Simulation summary

Within r²SCANh, BaV2O6·H2O in P212121 is found to have an isotropic modulus of rigidity of 18.0 GPa, a polycrystalline Young's modulus E of 46.0 GPa, an isotropic Poisson's ratio of 0.275, a stiffness matrix element C11 of 63.7 GPa, a stiffness matrix element C12 of 30.6 GPa and a stiffness matrix element C13 of 24.4 GPa.
In experiments on Tl6SI4 (P4/mnc), a = 9.176, c = 9.588 Å (293 K, diffraction). Within LAK, Tl₆SI₄ in P4/mnc is found to have a cell parameter a of 9.595 Å and a lattice parameter c of 10.027 Å.
As measured, GaAsO4 (P3121) has a volume of 13.61 Å³/atom (173 K, diffraction). alpha-quartz-type GaAsO4 in P3121 was studied in vdW-DF3-opt2, where its cell volume per atom equals 13.7 Å3/atom.
When K2Si4O9 (P63/m) is measured, the volume is 12.00 Å³/atom (diffraction). Within PET-MAD (a learned potential that was trained on r²SCAN), at its own relaxed structure and not DFT's, Si-wadeite (K₂Si₄O₉) is found to have a cell volume per atom of 12.0 Å3/atom.
Experiment gives HgSO4 (Pmn21) a formation enthalpy of -704.17 kJ/mol, or -1.2164 eV/atom (298 K). Within r²SCANh, HgSO₄ in Pmn2₁ is found to have a heat of formation of -1.15 eV per atom.
As measured, AgInO2 (R-3m) has a volume of 14.63 Å³/atom (diffraction). delafossite AgInO₂ was studied in r²SCAN0, where its cell volume per atom equals 14.5 Å3/atom.
NaLiHSiB3O8 in P21/c was studied in PBE+D3, where its isotropic modulus of rigidity equals 36.3 GPa, its polycrystalline Young's modulus E equals 91.2 GPa, its isotropic Poisson's ratio equals 0.256, its stiffness matrix element C11 equals 127 GPa, its stiffness matrix element C12 equals 35.8 GPa and its stiffness matrix element C13 equals 16.4 GPa.
When YbTe (Fm-3m) is measured, the zone-centre LO phonon is 145 cm⁻¹ (IR). Within rVV10, YbTe in Fm-3m (remark: the same as its TO mode, since it is a metal in this method) is found to have a LO(Γ) frequency of 113 cm⁻¹.
Measurements on RbCu2VS4 (Ama2) find a band gap of 1.45 eV (optical measurement). RbCu₂VS₄ in Ama2 was studied in r²SCAN0, where its computed E_g equals 3.07 eV.
Ba₂CuTeO₆ in C2/m was studied in rev-vdW-DF2 (remark: in its own antiferromagnetic order), where its magnetic moment per atom equals 0.00 Bohr magnetons per atom.
When Mg2Sn (Fm-3m) is measured, a = 6.75 Å (antifluorite). antifluorite Mg₂Sn was studied in LAK, where its cell parameter a equals 6.823 Å.
Measurements on TaC (Fm-3m) find a = 4.455 Å (cubic). B1 TaC was studied in LDA, where its cell parameter a equals 4.414 Å.
In experiments on CdMoTeO6 (P-421m), the band gap is 3.59 eV (tetragonal). CdMoTeO₆ in P4̄2₁m was studied in r²SCAN+D3 (remark: D3 may have made this false), where its computed min. direct gap equals 3.57 eV.
Experiment gives Ga4SnSe7 (Pc) a band gap of 2.55 eV (monoclinic, single crystal). Ga₄SnSe₇ in Pc was studied in B3LYP, where its computed min. direct gap equals 2.69 eV.
As measured, P4O10 (R3c) has a cohesive energy of 4.9512 eV per atom (hexagonal, 0 K). Within RPA, H-form P₄O₁₀ (on the r2SCAN+rVV10 structure) is found to have a cohesive energy (E_c) of 4.76 eV per atom.
Within r²SCAN, antifluorite Rb2S in Fm-3m is found to have a computed min. direct gap of 2.73 eV.
SbAs in R3m was studied in revPBE, where its heat of formation equals 0.03 eV per atom.
In experiments on CaO (Fm-3m), the highest zone-centre phonon is 311 cm⁻¹. rock-salt CaO in Fm-3m was studied in SCAN (remark: without LO-TO splitting), where its highest optical phonon frequency at Γ equals 287 cm⁻¹.
Experimentally, HoRh (Pm-3m) has a volume of 19.44 Å³/atom (diffraction). B2 HoRh was studied in HSEsol, where its cell volume per atom equals 18.7 Å3/atom.
When CaTa4O11 (P6322) is measured, the volume is 12.84 Å³/atom (diffraction). CaTa₄O₁₁ in P6₃22 was studied in GGA-PBE, where its cell volume per atom equals 13.2 Å3/atom.
As measured, FeOCl (Pmmn) has a = 3.302, b = 3.78, c = 7.917 Å (diffraction, on the paper's own axes). FeOCl in Pmmn was studied in B3LYP (remark: it relaxed far from the starting structure), where its cell parameter a equals 3.364 Å, its b equals 3.778 Å and its lattice parameter c equals 11.044 Å.
AlB2-type TaB2 in P6/mmm was studied in r²SCAN, where its stiffness matrix element C33 equals 455 GPa, its stiffness matrix element C44 equals 220 GPa and its stiffness matrix element C66 equals 238 GPa.
Experimentally, BaBr2 (Pnma) has a cohesive energy of 4.04 eV per atom (heats of formation). Within RPA, orthorhombic BaBr₂ (on the r2SCAN+rVV10 structure) is found to have a cohesive energy (E_c) of 3.95 eV per atom.
Experimentally, LiN3 (C2/m) has a = 5.627, b = 3.319, c = 4.979 Å (on the paper's own axes). LiN₃ in C2/m was studied in HSE06+D3, where its cell parameter a equals 5.496 Å, its b equals 3.280 Å, its lattice parameter c equals 4.841 Å and its crystallographic angle β equals 105.47 degrees.